DFT results

With HSE06+D3, we obtain for Si3H2S (space group C2/m) a formation enthalpy of -0.09 eV atom⁻¹.
With r2SCAN+rVV10, we obtain for TlLi7Se2 (space group I4/mmm) a D_calc of 3.80 g cm⁻³, an energy above the lowest-energy combination of other phases of 31 meV atom⁻¹, an E_coh of 2.83 eV atom⁻¹ and a N(E_F) of 0.07 per eV per atom.
With r2SCAN, we obtain for BeNi2Si (space group Fm-3m) an electrical resistivity due to phonon scattering at 300 K in the direction of highest conductivity, calculated with r²SCAN of 7.90 uOhm cm, a r2SCAN electrical resistivity anisotropy ratio (max/min) of 1, an electrical resistivity due to phonon scattering at 77 K, calculated with Ziman's formula and the r2SCAN functional of 1.02 uOhm cm, a phonon-limited temperature coefficient of resistivity α (r2SCAN, 300 K) of 0.386 % per K, a Drude momentum relaxation time at T = 300 K calculated with r²SCAN of 10.6 fs and a plasma energy ħω_p (r2SCAN) of 7.64 eV.
Calculations on calcium yttrium aluminate (space group Cmcm) with r2SCAN yield an optical dielectric constant calculated with r2SCAN of 3.84.
With r2SCAN, we obtain for lithium niobite (LiNbO2) a hole effective mass in the heaviest direction of 2.00 m0, a separation ΔE between the top valence band and the next lower band at the hole band edge of 0.44 eV, a minimum CB to CB+1 separation ΔE_min around the CBM of 0.00 eV and a minimum splitting between the top two valence bands near the VBM of 0.18 eV.
With r2SCAN, we obtain for NaTeO2F (space group Pnma) a calculated direct band gap of 4.01 eV.
With HSE06 with spin-orbit coupling, we obtain for Cs2PtI6 (space group I4mm) a difference between the direct and fundamental band gaps (HSE06+SOC) of 0.29 eV and a HSE06 energy gap without minus with spin-orbit interaction of 0.25 eV.
Calculations on KICl2 (space group Pa-3) with DD-RSH-CAM with spin-orbit coupling yield a calculated E_g of 4.90 eV.
With r2SCAN+rVV10, we obtain for LiK2BP2 (space group P21/c) a magnetization M of 0.00 Bohr magnetons per atom.
With PBEsol, we obtain for Ga2ZnZr (space group P4/mmm) an intrinsic resistivity at 300 K of 10.2 uOhm cm.
Calculations on bismuth tellurium bromide (space group Pnma) with r2SCAN yield a high-frequency relative permittivity of 10.83.
With r2SCAN+rVV10, we obtain for scandium oxide bromide (space group Cmcm) a formation enthalpy of -3.07 eV atom⁻¹.
With r2SCAN, we obtain for BeMo2 (space group I4/mcm) a formation enthalpy of -0.09 eV atom⁻¹.
With PBEsol, we obtain for GaCsSBr2 (space group Pna21) a cell volume per atom of 34.4 Å³ per atom.
With PBEsol, we obtain for ordered Hf0.75Zr0.25N (space group Pm-3m) a logarithmically averaged phonon energy ħω_log of 27.4 meV, a clean-limit London penetration depth of 28 nm, a ξ_clean of 129 nm, a relative width of the superconducting gap distribution on the Fermi surface of 46 % and an electron–phonon coupling constant times mean square phonon energy of 1080 meV².
With r2SCAN+rVV10, we obtain for PdNaCsP2 (space group Cmcm) an ε_s of 13.8.
Calculations on YPtAs (space group P63/mmc) with r2SCAN+rVV10 yield a formation enthalpy of -1.38 eV atom⁻¹.
With r2SCAN, we obtain for Rb4Te (space group R-3m) an optical transmission window width above the lowest-energy plasmon of 1.42 eV, a width of the photon-energy interval showing hyperbolic behaviour of 0.37 eV, a chroma C* of 30, a CIELAB L* of 22, a colour coordinate a* of 30 and a color coordinate b* of -4.
Calculations on NaAuI4O12 (space group P1) with DD-r2SCANH with spin-orbit coupling yield an E_g^dir − E_g (DD-r2SCANH) of 0.03 eV.
Calculations on Hg3Nb2O2F8 (space group P1) with r2SCAN+rVV10 with independent particles and HSE06's gap yield an independent-particle electronic dielectric constant of 4.42, a difference in optical absorption threshold between polarizations of 1.16 eV, a maximum theoretical power conversion efficiency (PCE) of a solar absorber layer 500 nm thick of 12.3 % and an α(589 nm) of 0.00 per μm.
With r2SCAN, we obtain for TlNaO (space group R3m) a calculated direct band gap of 1.98 eV.
With r2SCAN, for the best-conducting or the mean polarisation, we obtain for Pd2GaSb (space group Pmn21) a lowest plasmon energy (best-conducting or mean polarization) of 14.99 eV.
With an optimally tuned hybrid (PBE-based, with a spin-orbit correction), we obtain for matlockite-type bismuth(III) oxyiodide a calculated E_g,dir − E_g,fund (OT hybrid functional) of 0.09 eV.
Calculations on TiFeCo2 (space group Fm-3m) with r2SCAN yield a root-mean-square band velocity at E_F of 4.50 10⁵ m/s and a difference in squared plasma frequency (majority spin minus minority spin) of 13.2 eV².
Calculations on Ca4Li2Si2O9 (space group I-42m) with r2SCAN, static, by perturbation theory yield a powder-averaged static SHG coefficient of 0.95 pm/V and a largest zero-frequency second-harmonic coefficient d for co-polarized fields of 1.30 pm/V.
Calculations on LiRbSe (space group P4/nmm) with r2SCAN+rVV10 (remark: without LO-TO splitting) yield an ω_max(Γ) of 363 cm-1.
Calculations on InMg3As3 (space group C2221) with r2SCAN yield a cell volume per atom of 25.2 Å³ per atom.
With HSE06, we obtain for monoclinic germanium monophosphide a calculated direct band gap of 1.34 eV. In the lab, it shows a band gap of 0.9 eV.
With r2SCAN+rVV10, we obtain for RuReTiSb (space group P4/nmm) a cell volume per atom of 15.4 Å³ per atom.
Calculations on RhAsO4 (space group Cmcm) with r2SCAN yield a magnetization M of 0.00 Bohr magnetons per atom.
With r2SCAN, we obtain for Al2PtLi (space group Fm-3m) a lowest plasma energy ħω_p over all polarisations of 7.14 eV, an integrated solar absorptance A_sol of an optically flat surface of 30 %, a quasi-static Q_LSPR (−ε_1/ε_2) at 633 nm of 3.57, a reflectance at 633 nm of 82 %, a visible light transmittance of a film 10 nm thick of 85 % and a polarization-dependent reflectance difference (633 nm) of 0 points.
Calculations on thallium antimony disulfide (space group Pm) (gap: HSE06, wavelength: 589, thickness: 500) with r2SCAN yield a calculated Kane energy parameter of the lowest vertical band-to-band transition of 0.95 eV.